First-principles data

| formula | space group | functional | result | experimental value |
|---|---|---|---|---|
| NaFe3O2N2 | Pc | DFT (r2SCAN) | energy of formation -0.88 eV/atom | - |
| tetragonal Ta2Se | #129 | optB86b-vdW | volume 18.9 Å³/atom | volume = 18.67 Å³/atom (diffraction) |